uranium(V,VI) oxide [P-31m] / rVV10+U / volume: 14 A^3/atom; vs expt.: volume 15.12 Å³/atom (diffraction)
ScB3N4 [P-43m], ordered P-43m structure / HSE06 / volume: 8 A^3/atom